Computed values

Crystal; Space group; System; Theory; Remark; Result; experiment
V3Si; Pm-3m; -; r²SCAN; -; formation energy -0.37 eV/atom; V3Si (cubic, Pm-3n): formation enthalpy = -154.9 kJ/mol, or -0.4014 eV/atom
Ga₂Al₂PSb₃; R3m; -; LDA; doubtful: it includes the strain energy of another functional's geometry; formation energy -0.14 eV/atom; -
HfIr; Pmma; -; r²SCAN; without LO-TO splitting; highest zone-center phonon frequency 162 cm-1; -
CuAl; Cmme; -; r²SCAN; -; phonon-limited resistivity at 300 K 7.2 μΩ cm; CuAl (C2/m): resistivity = 8.7 μΩ cm (295 K)
zinc metastannate; Amm2; -; mBJ; -; calculated band gap 2.36 eV; ZnSnO3 (R-3): band gap = 3.7 eV (powder, optical absorption)
HfZr₃V₄Sn₄; Amm2; -; PBEsol; -; formation energy -0.31 eV/atom; -
Mg₆Tl₂N; Fm3̄m; -; r²SCAN; -; volume 19.2 Å³/atom; -
TlPbTeBr; R3m; -; r²SCAN; -; "density 7.040 g/cm³; mean distance to the nearest neighbour 3.251 Å; lattice constant a 4.566 Å; lattice constant c 24.27 Å; mean distance from the Br site to its 6 nearest neighbours 3.365 Å"; -
C15 LaCo₂; -; -; rVV10; -; formation energy -0.05 eV/atom; -
Sr₂LaFeO₆; Fm3̄m; -; HSE06; not the ground state; formation energy -2.34 eV/atom; -
BaPdZnIn; R3m; -; HSE06; -; volume 27.4 Å³/atom; -
SrGaAlTe₂S₂; Pnc2; -; PBEsol; -; mean electron effective mass 0.33 m_e; -
SbGaSO6; P312; -; HSE06; -; calculated smallest direct gap 2.733 eV; -
Cd₂Ag₃; Immm; -; r²SCAN; without LO-TO splitting; highest zone-center phonon frequency 141 cm-1; -
AgHI₂; I4/mcm; -; HSE06; -; calculated smallest direct gap 2.116 eV; -
Mn₂B₂Si; Cmmm; -; HSE06; without LO-TO splitting; highest zone-center phonon frequency 966 cm-1; -
D019 WCo3; P63/mmc; -1% uniaxial strain along [0001]; r²SCAN; without LO-TO splitting; highest zone-center phonon frequency 293 cm-1; -
Na₅LiO₆; Cm; -; r2SCAN+D3(BJ); -; "mean electronic relative permittivity 2.357; long-wavelength refractive index (mean over directions) 1.535"; -
Mg2Sc2MoWO8; C2/m; at 10 GPa; PBEsol; not the ground state; net magnetic moment 0.01 μB/atom; -
CdZnS₂; I4̄2d; -; N12-SX; -; calculated band gap 2.74 eV; -
In₄Al₂As₃P₃; P3m1; -; PET-OMat-S (machine-learned potential); -; "lowest optical phonon at the zone centre (negative if imaginary) 33.15 cm⁻¹; mean lattice thermal conductivity at 300 K 16.94 W/(m K); lattice thermal conductivity across the c axis at 300 K 18.95 W/(m K); lattice thermal conductivity along the c axis at 300 K 12.92 W/(m K); mean lattice thermal conductivity at 300 K with a single isotope of each element 16.97 W/(m K)"; -
FrInS2; C2/c; -; r²SCAN; -; static dielectric constant 8.7; -
VTaNbC3; Imm2; -; LDA; doubtful: it includes the strain energy of another functional's geometry; formation energy -0.55 eV/atom; -
L12 MnNi₃; -; under uniaxial strain of -2% in the [001] direction; r2SCAN+rVV10; -; "density of states within about 0.2 eV of the Fermi level 0.486 states/eV per atom; mean Fermi velocity 4.642 10⁵ m/s; spin polarisation near the Fermi level -25.40 %; largest spin moment on one atom 3.591 μB; energy relative to the unstrained cell 2.407 meV/atom; uniaxial stress, positive in tension -3.189 GPa"; unstrained MnNi3 (Pm-3m): ordered moment = 3.18 μB (for Mn, ordered alloy, average Mn moment)
Ru₄Al₃Sn; Pmmm; -; HISS+SOC; -; calculated band gap 0.00 eV; -
InAl₂NP₂; I4̄m2; strained +0.75% in shear between [100] and [001]; r²SCAN; -; "energy relative to the unstrained cell 0.183 meV/atom; shear stress 0.444 GPa"; -
MnSnTaS₆; P3m1; -; HSE06; -; net magnetic moment 0.34 μB/atom; -
CdMg₄S₄Se; I4̄m2; -; HSE06; doubtful; hole mass (harmonic mean over directions) 0.635 m_e; -
lanthanum yttrium oxide; Imma; -; GW (G0W0 from HSE06); -; calculated band gap 5.60 eV; -
Ba₂Pd₃; Immm; -; HSE06; -; volume 25.6 Å³/atom; -
Tl₂GeS; I4̄2d; -; HSE06; -; formation energy 0.05 eV/atom; -
Lu₁₀CuAu; I4/mmm; -; r2SCAN+SOC; -; density of states within about 0.4 eV of the Fermi level 1.194 states/eV per atom; -